Computed values

cubic TmAl3 in Pm-3m, cubic
functional: r²SCAN
volume per atom: 18 Å³ per atom

orthorhombic KF3 in Pnnm, orthorhombic
functional: r²SCAN+rVV10
volume per atom: 16 Å³ per atom

orthorhombic GeBr2 in Pnnm, orthorhombic
functional: optB86b-vdW
volume per atom: 29 Å³ per atom
lab value: GeBr2 (P21/c): volume = 30.49 Å³/atom (diffraction)

tetragonal NaCu2NbS4 in P-42m, tetragonal
functional: r²SCAN
volume per atom: 26 Å³ per atom
lab value: NaCu2NbS4 (Ama2): volume = 23.40 Å³/atom (150 K, diffraction)

rhombohedral NaAsF6 in R-3, rhombohedral
functional: r²SCAN+rVV10
volume per atom: 13 Å³ per atom

cubic Ca3Pd4Ge4 in I-43m, cubic
functional: r²SCAN
volume per atom: 21 Å³ per atom

YCuS2 in Pnma
functional: r²SCAN
volume per atom: 21 Å³ per atom
lab value: volume = 21.06 Å³/atom (diffraction)

tetragonal RbScF4 in P4/mmm, tetragonal
functional: r²SCAN
volume per atom: 18 Å³ per atom

hexagonal ZrSb in P6_3/mmc, hexagonal
functional: r²SCAN+rVV10
volume per atom: 25 Å³ per atom

orthorhombic LiAlSe2 in Pna2_1, orthorhombic
functional: r²SCAN+D4
volume per atom: 23 Å³ per atom

cubic MgRh2Al in Fm-3m, cubic
functional: r²SCAN
volume per atom: 14 Å³ per atom

Tl4BaS3 in I4/mcm
functional: r²SCAN
volume per atom: 29 Å³ per atom